Calculated properties

Crystal	Symmetry	Case	Method	Remark	Result	lab value
MnCo2AuN	#123	-	HSE06 hybrid DFT	-	total magnetic moment per atom 1.5 μB per atom	-
Ta$_{4}$Pd	I4/mmm	-	DFT (PBEsol)	-	K$_{0}$ 215 GPa	-
SrCa$_{2}$P$_{2}$	P$\bar{3}$m1	-	PET-OMAD-S+D3(BJ) (machine-learned potential)	-	V/N 26 Å3/atom	-
epsilon-InSe	P-6m2	-	r2SCAN+D3(BJ)	-	a 4.023 Å; c-axis length 16.87 Å; density ρ 5.443 g/cm3; mean nearest-neighbour distance 2.643 Å; smallest first-neighbour distance of indium 2.643 Å; distance from indium to the furthest atom in its first coordination sphere 2.786 Å	a = 4.005, c = 16.64 Å (X-ray diffraction); InSe (rhombohedral, R3m): density = 5.53 g/cm³
TaRuN$_{2}$	Pmm2	-	r2SCAN+SOC	-	E$_{f}$ -0.4 eV atom⁻¹	-
Mo$_{3}$HfCN$_{3}$	P4mm	-	r2SCAN+SOC	-	near-Fermi-level density of states (DOS, window half-width ≈ 0.2 eV) 0.589 states/eV per atom	-
VPd$_{2}$Pt	P4/mmm	-0.8% biaxial strain in the (100) plane	SevenNet-l3i5 (machine-learned potential)	without LO-TO splitting	highest-frequency Γ mode without LO–TO splitting 227 cm⁻¹	-
SrSnNb2O8	C2/m	-	r2SCAN meta-GGA	-	V/N 16 Å3/atom	-
La$_{6}$MoO$_{12}$	R$\bar{3}$	-	r2SCAN meta-GGA	-	theoretical minimum direct band gap 2.793 eV	-
Nb$_{2}$SiP	P4mm	-	r2SCAN meta-GGA	-	E$_{f}$ -0.6 eV atom⁻¹	-
Ti6N	P-31m	+0.5% biaxial strain in the (0001) plane	GFN1-xTB (tight binding)	-	V/N 16 Å3/atom	-
Cd2MgSeTe2	Imm2	-	HSE06 hybrid DFT	-	theoretical energy gap 1.8 eV	-
Ni3AuSn2	P6/mmm	-	SevenNet-l3i5 (machine-learned potential)	without LO-TO splitting	highest-frequency Γ mode without LO–TO splitting 246 cm⁻¹	-
PdCuZnAl	P4mm	-	DFT (PBEsol)	-	V/N 13 Å3/atom	-
LiO	C2/m	-2.4% uniaxial strain along [010]	PBE0-1/3	-	theoretical energy gap 6.6 eV	unstrained LiO (P63/mmc): optical gap = 3.0 eV (powder, 295 K, UV/Vis diffuse reflectance)
SrGa$_{4}$S$_{7}$	C2/c	-	r2SCAN meta-GGA	-	E$_{f}$ -1.1 eV atom⁻¹	-
ordered SrW$_{0.5}$Mo$_{0.5}$O$_{4}$	I$\bar{4}$	-	MGGAC	-	hole conductivity effective mass (directional harmonic mean) 2.659 m₀	-
MgSnSi$_{2}$Sb$_{4}$	I$\bar{4}$	-	HSE06 hybrid DFT	-	near-Fermi-level density of states (DOS, window half-width ≈ 0.2 eV) 0.165 states/eV per atom	-
FeBe3	P4/mmm	+1.6% uniaxial strain along [110]	WC	not the ground state	near-Fermi-level density of states (DOS, window half-width ≈ 0.4 eV) 0.532 states/eV per atom; largest local magnetic moment (spin contribution) 1.075 μB	-
ordered Sn$_{0.2}$Ge$_{0.8}$S$_{0.2}$Se$_{0.8}$	R3m	-	PET-OMat-S (machine-learned potential)	without LO-TO splitting	highest-frequency Γ mode without LO–TO splitting 248 cm⁻¹	-
VMo$_{5}$Ni$_{2}$	P$\bar{4}$m2	-	PET-OMat-S (machine-learned potential)	-	shear sound speed (polycrystalline) 3.006 km s⁻¹; Debye temperature from elastic wave velocities 414.2 K	-
ScIrSn	F$\bar{4}$3m	-	rev-vdW-DF2	-	V/N 21 Å3/atom	-
Ga$_{2}$GeSe	I$\bar{4}$2d	at 4 GPa	r2SCAN meta-GGA	-	theoretical energy gap 1.2 eV	-
ordered In$_{0.75}$Ga$_{0.25}$Te$_{0.25}$S$_{0.75}$	Pm	+1% biaxial strain in the (001) plane	r2SCAN meta-GGA	-	distance from gallium to the furthest atom in its first coordination sphere 2.701 Å; out-of-plane strain normal to (001) -0.332 %	-